Simulation summary

When Sc2Ag4Cu2B (I4/mmm, #139) (in the Sc2Rh4Cu2B lattice) is calculated with r²SCAN, the density of states within about 0.2 eV of the Fermi energy is 0.628 states/eV per atom.
When Mg2Pd2Al (Immm, #71) is calculated with HSE, the density of states within about 0.2 eV of the Fermi energy is 0.333 states/eV per atom.
We ran DFT-LDA on TaW3C2N2 (P3m1, #156) and found that its density of states within about 0.2 eV of the Fermi energy is 0.307 states/eV per atom.
We ran HSE on Sc3Pb2 (R-3m) and found that its density of states within about 0.2 eV of the Fermi energy is 0.894 states/eV per atom.
We ran MS-PBEl on CaCuMgSi2 (I-4m2) (on the lattice of CaAgMgSi2) and found that its density of states within about 0.2 eV of the Fermi energy is 0.210 states/eV per atom.
In the lab, unstrained CoPt3 (Cu3Au type, Pm-3m) shows an ordered moment of 1.64 μB (for Co, atomically ordered). When L12 CoPt3 ((001) plane strained biaxially by +3%, remaining dimensions unchanged) is calculated with r2SCAN+SOC (remark: doubtful: the run may have ended in a false, metastable or unconverged electronic or spin state), the density of states within about 0.2 eV of the Fermi energy is 1.190 states/eV per atom, the highest spin moment of any atom is 2.313 μB and the maximum on-site orbital magnetic moment (absolute value) is 0.086 μB.
We ran GGA-PBEsol on BaLaZn4 (P6/mmm, #191) and found that its density of states within about 0.2 eV of the Fermi energy is 0.876 states/eV per atom, its Drude ħω_p (rms average over x, y and z) is 3.849 eV, its intraband plasma frequency ω_p (E ∥ ab) is 4.521 eV, its ω_p ∥ c is 1.888 eV, its product of resistivity and electron mean free path, averaged over directions is 13.49 10⁻¹⁶ Ω m² and its ρ_0λ within the basal plane is 10.24 10⁻¹⁶ Ω m².
When VN2S6 (R3, #146) ((0001) plane strained biaxially by +0.75%) is calculated with HSE06+D3(BJ), the density of states within about 0.2 eV of the Fermi energy is 0.303 states/eV per atom, the strain energy E_s is 0.958 meV per atom and the mean biaxial stress (tension positive) is 1.326 GPa.
When Sc2Y (I4/mmm, #139) is calculated with optB88-vdW, the density of states within about 0.2 eV of the Fermi energy is 1.780 states/eV per atom and the mean Fermi speed is 2.510 10⁵ m/s.
When WMo2 (P-1, #2) ((010) plane strained biaxially by +1.5%) is calculated with DFT-LDA, the density of states within about 0.2 eV of the Fermi energy is 0.597 states/eV per atom.
When SrMgAl4 (P6/mmm, #191) (uniaxial strain ∥ [11-20]: -2%) is calculated with mBEEF, the density of states within about 0.2 eV of the Fermi energy is 0.400 states/eV per atom.
When ZrTaAu8 (Cmmm, #65) is calculated with vdW-DF-cx, the density of states within about 0.2 eV of the Fermi energy is 0.517 states/eV per atom.
We ran GGA-PBEsol on Sr2NiGe (R3m, #160) and found that its density of states within about 0.2 eV of the Fermi energy is 0.871 states/eV per atom, its mean Fermi speed is 2.442 10⁵ m/s, its G_Hill is 10.83 GPa, its Hill Young's modulus E_H is 28.47 GPa, its stiffness matrix element C11 is 68.52 GPa and its stiffness matrix element C12 is 25.56 GPa.
We ran optB88-vdW on LaNi2In (R-3m, #166) and found that its density of states within about 0.2 eV of the Fermi energy is 0.698 states/eV per atom and its mean Fermi speed is 4.274 10⁵ m/s.
We ran AM05 on LiZn2GaMg (I-4m2, #119) and found that its density of states within about 0.2 eV of the Fermi energy is 0.454 states/eV per atom.
When Ni2Cu2Ge (P-3m1) is calculated with GGA-PBEsol, the density of states within about 0.2 eV of the Fermi energy is 0.553 states/eV per atom, the G_Hill is 43.32 GPa, the Hill Young's modulus E_H is 118.9 GPa, the stiffness matrix element C11 is 230.9 GPa, the stiffness matrix element C12 is 149.3 GPa and the stiffness matrix element C13 is 90.97 GPa.
When LaPt3Cu2 (P6/mmm, #191) is calculated with GGA-PBEsol, the density of states within about 0.2 eV of the Fermi energy is 0.491 states/eV per atom, the G_Hill is 76.61 GPa, the Hill Young's modulus E_H is 200.5 GPa, the stiffness matrix element C11 is 285.8 GPa, the stiffness matrix element C12 is 125.7 GPa and the stiffness matrix element C13 is 111.6 GPa.
We ran HSE on Na3O4F (I4/mmm, #139) and found that its density of states within about 0.2 eV of the Fermi energy is 0.534 states/eV per atom.
When ZnGa3Y4 (Imm2, #44) is calculated with GGA-PBEsol, the density of states within about 0.2 eV of the Fermi energy is 0.775 states/eV per atom.
We ran BLYP on Al2In2PAs3 (C2/m) (+3.6% biaxial strain in the (001) plane) and found that its density of states within about 0.2 eV of the Fermi energy is 0.417 states/eV per atom.
We ran SCAN+rVV10 on Sb3AlN3P (P3m1, #156) (in the In3AlN3P lattice) and found that its density of states within about 0.2 eV of the Fermi energy is 0.365 states/eV per atom.
We ran PBEsol+SOC on MgPb5 (P-62m, #189) and found that its density of states within about 0.2 eV of the Fermi energy is 0.533 states/eV per atom.
When Zr6CoIn2 (P-62m, #189) is calculated with r²SCAN, the density of states within about 0.2 eV of the Fermi energy is 1.209 states/eV per atom.
We ran r2SCAN-L on SrAgSi (P63/mmc, #194) (in the SrCuSi lattice) (remark: doubtful: the average over energy may be far from the value at the Fermi level itself, and can even change the other way) and found that its density of states within about 0.2 eV of the Fermi energy is 0.510 states/eV per atom.
When Zr3Au (P4/mmm, #123) is calculated with WC, the density of states within about 0.2 eV of the Fermi energy is 0.765 states/eV per atom, the mean Fermi speed is 2.849 10⁵ m/s, the Drude ħω_p (rms average over x, y and z) is 3.291 eV, the intraband plasma frequency ω_p (E ∥ ab) is 3.507 eV, the ω_p ∥ c is 2.810 eV and the product of resistivity and electron mean free path, averaged over directions is 18.83 10⁻¹⁶ Ω m².
We ran r²SCAN on Si2Ge3C (Imm2, #44) ((001) plane strained biaxially by +1%, remaining dimensions unchanged) and found that its density of states within about 0.2 eV of the Fermi energy is 0.024 states/eV per atom, its strain energy E_s is 2.644 meV per atom and its mean biaxial stress (tension positive) is 2.317 GPa.
We ran r2SCAN+rVV10 on ordered ScAl0.5Ga0.5 (P4/mmm, #123) and found that its density of states within about 0.2 eV of the Fermi energy is 0.392 states/eV per atom and its mean Fermi speed is 4.342 10⁵ m/s.
When Ca2RhPt3 (R-3m, #166) ([1-100], [0001] shear strain component = +6.75%) is calculated with HSE, the density of states within about 0.2 eV of the Fermi energy is 0.315 states/eV per atom, the strain energy E_s is 16.83 meV per atom and the tangential stress is 4.363 GPa.
When MgZr2C (P63/mmc) is calculated with r2SCAN-L, the density of states within about 0.2 eV of the Fermi energy is 0.774 states/eV per atom.
We ran vdW-DF3-opt1 on In5N4 (R-3m) (on the lattice of Sc5N4) and found that its density of states within about 0.2 eV of the Fermi energy is 0.068 states/eV per atom.
We ran r²SCAN on NiPt2Pd (P4/mmm, #123) and found that its density of states within about 0.2 eV of the Fermi energy is 0.762 states/eV per atom, its mean Fermi speed is 4.971 10⁵ m/s, its spin polarization P close to the Fermi level is -37.75 % and its highest spin moment of any atom is 1.090 μB.
As measured, unstrained Fe3Sn (P63/mmc) has an ordered moment of 2.2 μB (for Fe, saturation magnetisation). When D019 Fe3Sn (uniaxial strain ∥ [1-100]: +1%) is calculated with r²SCAN, the density of states within about 0.2 eV of the Fermi energy is 0.537 states/eV per atom, the spin polarization P close to the Fermi level is -32.58 % and the highest spin moment of any atom is 2.801 μB.